DFT-r2SCAN run on Nb₁₂SnGe₃ (niobium tin germanide) in Fm3̄, no. 202 finished: volume = 17.5 Å³/atom
DFT-r2SCAN run on ErB₂C₂ in P4/mbm, no. 127 finished: volume = 9.9 Å³/atom [experimental value: volume 9.97 Å³/atom (diffraction)]